DFT results

We ran LDA on NaCl-type chromium monocarbide (remark: doubtful) and found that its longitudinal wave velocity of the polycrystalline aggregate is 9.749 km/s, its S-wave velocity of the polycrystalline material is 5.240 km/s and its ΘD (elastic) is 868.4 K.
When Pb3GeO (Pm-3m) is calculated with PBEsol, the longitudinal wave velocity of the polycrystalline aggregate is 3.037 km/s, the S-wave velocity of the polycrystalline material is 1.446 km/s and the ΘD (elastic) is 167.9 K.
When antifluorite dimagnesium germanide (Fm-3m) (using the Mg2Si cell parameters) is calculated with PET-OMat-S (machine-learned potential), the longitudinal wave velocity of the polycrystalline aggregate is 5.985 km/s, the S-wave velocity of the polycrystalline material is 3.596 km/s and the ΘD (elastic) is 425.9 K. As measured, unstrained Mg2Ge (Fm-3m) has a Debye temperature of 363 K.
We ran r2SCAN on monoclinic Cd3Fe2Y4 (P2/m) (using the Mg3Y4Fe2 cell parameters) and found that its longitudinal wave velocity of the polycrystalline aggregate is 3.525 km/s, its S-wave velocity of the polycrystalline material is 1.962 km/s and its ΘD (elastic) is 223.2 K.
We ran r2SCAN on orthorhombic FeMnPdPt (Imm2) and found that its longitudinal wave velocity of the polycrystalline aggregate is 4.466 km/s, its S-wave velocity of the polycrystalline material is 2.106 km/s and its ΘD (elastic) is 289.7 K.
When MnS (Fm-3m) is calculated with PET-OMat-S (machine-learned potential) (remark: not the ground state), the longitudinal wave velocity of the polycrystalline aggregate is 5.275 km/s, the S-wave velocity of the polycrystalline material is 3.318 km/s and the ΘD (elastic) is 437.3 K. In the lab, it shows a Debye temperature of 420 K (NaCl structure, from elastic constants, from measured elastic constants).
We ran r2SCAN on tetragonal AgCo2 (I4/mmm) (remark: doubtful: it relaxed to a cell whose proportions differ from the given one's by over 8%) and found that its longitudinal wave velocity of the polycrystalline aggregate is 4.718 km/s, its S-wave velocity of the polycrystalline material is 2.310 km/s and its ΘD (elastic) is 326.6 K.
When cubic ordered Hf0.5Zr0.5Fe2 (F-43m) (using the HfFe4Pd cell parameters) is calculated with PET-OMat-S (machine-learned potential), the longitudinal wave velocity of the polycrystalline aggregate is 4.426 km/s, the S-wave velocity of the polycrystalline material is 2.622 km/s and the ΘD (elastic) is 363.2 K.
We ran PET-MAD-S 1.6 (machine-learned potential) on BaPtPb (P213) and found that its longitudinal wave velocity of the polycrystalline aggregate is 2.542 km/s, its S-wave velocity of the polycrystalline material is 1.097 km/s and its ΘD (elastic) is 115.7 K.
We ran PET-MAD-S 1.6+D3(BJ) (machine-learned potential) on cubic Br6Cs2GaNa (Fm-3m) (using the Cs2NaInBr6 cell parameters) and found that its longitudinal wave velocity of the polycrystalline aggregate is 2.582 km/s, its S-wave velocity of the polycrystalline material is 1.517 km/s and its ΘD (elastic) is 155.0 K.
We ran PET-OMat-S (machine-learned potential) on cubic trititanium aluminide (Pm-3n) and found that its longitudinal wave velocity of the polycrystalline aggregate is 6.143 km/s, its S-wave velocity of the polycrystalline material is 3.114 km/s and its ΘD (elastic) is 405.9 K. Experimentally, Ti3Al (P63/mmc) has a Debye temperature of 495 K (polycrystal, calorimetric, specific heat).
We ran PBEsol on FePd2PtNi4 (Pmmm) (on the lattice of FeCo2PtNi4) and found that its longitudinal wave velocity of the polycrystalline aggregate is 6.311 km/s, its S-wave velocity of the polycrystalline material is 3.144 km/s and its ΘD (elastic) is 470.1 K.
When cubic MnRhTe (F-43m) is calculated with SevenNet-l3i5 (machine-learned potential), the longitudinal wave velocity of the polycrystalline aggregate is 4.105 km/s, the S-wave velocity of the polycrystalline material is 1.291 km/s and the ΘD (elastic) is 162.4 K.
When cubic Sc4SnTe3 (Pm-3m) (using the Sc4GeTe3 cell parameters) is calculated with MACE-MPA-0 (machine-learned potential), the longitudinal wave velocity of the polycrystalline aggregate is 4.588 km/s, the S-wave velocity of the polycrystalline material is 2.591 km/s and the ΘD (elastic) is 295.6 K.
We ran r2SCAN on orthorhombic Co3FeNi2 (Cmmm) and found that its longitudinal wave velocity of the polycrystalline aggregate is 6.015 km/s, its S-wave velocity of the polycrystalline material is 3.121 km/s and its ΘD (elastic) is 469.3 K.
We ran PET-MAD-S 1.6 (machine-learned potential) on cubic Au6Ba2In (Fm-3m) and found that its longitudinal wave velocity of the polycrystalline aggregate is 2.798 km/s, its S-wave velocity of the polycrystalline material is 1.240 km/s and its ΘD (elastic) is 142.2 K.
When cubic FeMnVZn (F-43m) is calculated with MACE-MPA-0 (machine-learned potential), the longitudinal wave velocity of the polycrystalline aggregate is 5.418 km/s, the S-wave velocity of the polycrystalline material is 2.800 km/s and the ΘD (elastic) is 403.3 K.
When cubic AuMn4Ta (F-43m) is calculated with MACE-MPA-0 (machine-learned potential), the longitudinal wave velocity of the polycrystalline aggregate is 4.725 km/s, the S-wave velocity of the polycrystalline material is 2.478 km/s and the ΘD (elastic) is 349.9 K.
We ran SevenNet-0 (machine-learned potential) on cubic CPbYb3 (Pm-3m) (remark: doubtful: the cell is unstable against strain in DFT) and found that its longitudinal wave velocity of the polycrystalline aggregate is 2.632 km/s, its S-wave velocity of the polycrystalline material is 1.529 km/s and its ΘD (elastic) is 172.5 K.
When cubic PtSn (Pm-3m) is calculated with AM05, the longitudinal wave velocity of the polycrystalline aggregate is 3.370 km/s, the S-wave velocity of the polycrystalline material is 0.949 km/s and the ΘD (elastic) is 121.6 K.
We ran PET-OMAD-S (machine-learned potential) on cubic Ni2O7Y2 (Fd-3m) and found that its longitudinal wave velocity of the polycrystalline aggregate is 7.620 km/s, its S-wave velocity of the polycrystalline material is 4.181 km/s and its ΘD (elastic) is 631.6 K.
We ran PET-OMat-S (machine-learned potential) on cubic Ca2SnZn (Fm-3m) and found that its longitudinal wave velocity of the polycrystalline aggregate is 4.056 km/s, its S-wave velocity of the polycrystalline material is 2.455 km/s and its ΘD (elastic) is 269.1 K.
When Na3SbTe4 (I-43m) is calculated with SevenNet-l3i5+D3(BJ) (machine-learned potential), the longitudinal wave velocity of the polycrystalline aggregate is 1.797 km/s, the S-wave velocity of the polycrystalline material is 0.501 km/s and the ΘD (elastic) is 55.10 K.
When Hf2CrIr (P4/mmm) is calculated with PBEsol, the longitudinal wave velocity of the polycrystalline aggregate is 4.246 km/s, the S-wave velocity of the polycrystalline material is 2.106 km/s and the ΘD (elastic) is 276.6 K.
We ran PBEsol on monoclinic vanadium(IV) oxide (C2/m) and found that its longitudinal wave velocity of the polycrystalline aggregate is 7.453 km/s, its S-wave velocity of the polycrystalline material is 3.917 km/s and its ΘD (elastic) is 603.4 K. Experimentally, VO2 (semiconducting (low-temperature), P21/c) has a Debye temperature of 750 K (150 to 300 K, calorimetric, heat capacity).
When cubic potassium magnesium trichloride (Pm-3m) is calculated with SevenNet-l3i5 (machine-learned potential), the longitudinal wave velocity of the polycrystalline aggregate is 4.908 km/s, the S-wave velocity of the polycrystalline material is 2.747 km/s and the ΘD (elastic) is 309.9 K.
We ran MEAM (force field) on L12 Pd3V and found that its longitudinal wave velocity of the polycrystalline aggregate is 5.380 km/s, its S-wave velocity of the polycrystalline material is 2.463 km/s and its ΘD (elastic) is 339.1 K. As measured, Pd3V (I4/mmm) has a longitudinal speed of sound of 5.137 km/s (polycrystal, ultrasonic) and a transverse speed of sound of 2.664 km/s (polycrystal, ultrasonic).
When cubic RuY (Pm-3m) is calculated with PET-OMAD-S (machine-learned potential), the longitudinal wave velocity of the polycrystalline aggregate is 4.397 km/s, the S-wave velocity of the polycrystalline material is 2.128 km/s and the ΘD (elastic) is 267.5 K.
We ran vdW-DF-cx on cubic AgSbSn (F-43m) and found that its longitudinal wave velocity of the polycrystalline aggregate is 3.072 km/s, its S-wave velocity of the polycrystalline material is 0.949 km/s and its ΘD (elastic) is 108.0 K.
We ran PET-OMat-S (machine-learned potential) on cubic AlNbNiTa (F-43m) and found that its longitudinal wave velocity of the polycrystalline aggregate is 4.265 km/s, its S-wave velocity of the polycrystalline material is 1.455 km/s and its ΘD (elastic) is 196.5 K.
We ran MACE-MPA-0 (machine-learned potential) on cubic Cr4GaNiS8 (F-43m) and found that its longitudinal wave velocity of the polycrystalline aggregate is 5.444 km/s, its S-wave velocity of the polycrystalline material is 2.996 km/s and its ΘD (elastic) is 383.0 K.
We ran PET-MAD-S 1.6 (machine-learned potential) on GaS (Fm-3m) and found that its longitudinal wave velocity of the polycrystalline aggregate is 5.160 km/s, its S-wave velocity of the polycrystalline material is 2.776 km/s and its ΘD (elastic) is 355.0 K. Experiment gives GaS (hexagonal, P63/mmc) a Debye temperature of 215 K.